PET-OMAD-S+D3(BJ) (machine-learned potential) predicts that C1 Cs1 N1 S1 (#62) has an average volume per atom of 24.0 A^3/atom. When C1 Cs1 N1 S1 (Pnma) is measured, the volume is 26.31 Å³/atom (diffraction).
DFT-PBEsol gives ordered AgCl0.8Br0.2 (#12) ((001) biaxial strain, ε = +1.5%) a maximum first-shell bond length around bromine of 2.831 Å and a relative change in the (001) interplanar spacing of -2.245 %.
DFT-PBEsol predicts that Zr2TiN3 (C2/m) has a DOS within ~0.4 eV of E_F of 0.346 states/eV per atom and an energy difference ΔE with respect to the P21/m ordered configuration of -4.484 meV/atom.
PBE+D3(BJ) gives ordered In0.75Ga0.25Te0.25Se0.75 (#8) a conduction-band effective mass of 0.07 m0.
DFT-PBE gives Cs2 Cu1 Ga1 I6 (#225) an E_f of -0.89 eV/atom.
DFT-PBEsol predicts that ordered Cd0.6Zn0.4S0.6Se0.4 (#160) ([1-100] axis strained uniaxially by -4.5%) has a cell length a of 3.953 Å, a length of lattice vector c of 50.36 Å, a calculated density of 5.113 g/cm³, a mean nearest-neighbour distance of 2.412 Å, a minimum first-shell distance around Se of 2.439 Å and a maximum first-shell bond length around selenium of 2.623 Å.
MACE-MPA-0 (machine-learned potential) predicts that Al5 Cd1 Cu3 Mn3 (#99) has an average volume per atom of 13.6 A^3/atom.
rigid-ion Morse (force field) gives ordered Zr0.25Ti0.75O2 (#8) ((010) biaxial strain, ε = +3%) an elastic strain energy of 21.34 meV/atom and a direction-averaged in-plane stress σ_ip (positive for tension) of 8.527 GPa.